Compound; Symmetry; System; Method; Remark; Result; measured
HgCd5S3Se3; #156; neutral Cd interstitial (Cd_i), 36-atom cell, from the pure elements; DFT (PBEsol); -; ΔEf 0.93 eV; -
Al4Cu3Ru; #123; neutral Cu on the Ru site (Cu_Ru), 32-atom cell; DFT (r2SCAN); -; D(E) averaged from about 0.4 eV below to about 0.4 eV above EF 0.274 states/eV per atom; -
ordered Cs0.8K0.2H; -; (11-20) slab, about 9 Å thick (on the ordered crystal's own axes); hybrid DFT (HSE06); -; VBM depth below vacuum 3.56 eV; -
Mg3Zn2CdS3Se3; Cm; -; hybrid DFT (HSE06); -; E_mix (ref. MgZnSSe and MgCdSSe, both Cm) 6.898 meV per atom; -
MgCd3STe3; R3m; (11-20) surface, 8.9 Å film; hybrid DFT (HSE06); -; calculated VBM–CBM gap 2.45 eV; -
BeCd3Te4; P-43m; -; PBEsol+D3(BJ); -; calculated VBM–CBM gap 1.11 eV; -
Pd2PtMn; #123; Co replacing Mn (Co_Mn), 1 in 8; DFT (r2SCAN); -; "D(E) averaged from about 0.4 eV below to about 0.4 eV above EF 0.755 states/eV per atom; spin polarisation in the vicinity of the Fermi level -13.81 %; total spin magnetic moment of the cell 37.11 μ_B; maximum local spin moment 4.213 μ_B"; -
(100) ordered AlP0.4Sb0.6 surface; #44; 4.2 Å film; DFT (r2SCAN); -; calculated lowest direct bandgap 2.081 eV; -
NaRb2P; #194; neutral Rb vacancy (V_Rb), 32-atom cell; DFT (r2SCAN); -; "average outward displacement of the defect's nearest neighbors -0.170 Å; maximum displacement of a host atom from its unrelaxed position 0.455 Å"; -
(010) GaAgTe2 surface; #14; 8.2 Å film; DFT (r2SCAN); -; calculated lowest direct bandgap 1.468 eV; bulk GaAgTe2 (I-42d): band gap = 1.32 eV
FeAgS2O8; #12; Mn replacing Fe (Mn_Fe), 1 in 4; DFT (PBEsol); not the ground state; ΔE_sub -0.86 eV; -
Al3GaAsPSb2; #8; -; hybrid DFT (HSE06); -; E_f -0.40 eV atom⁻¹; -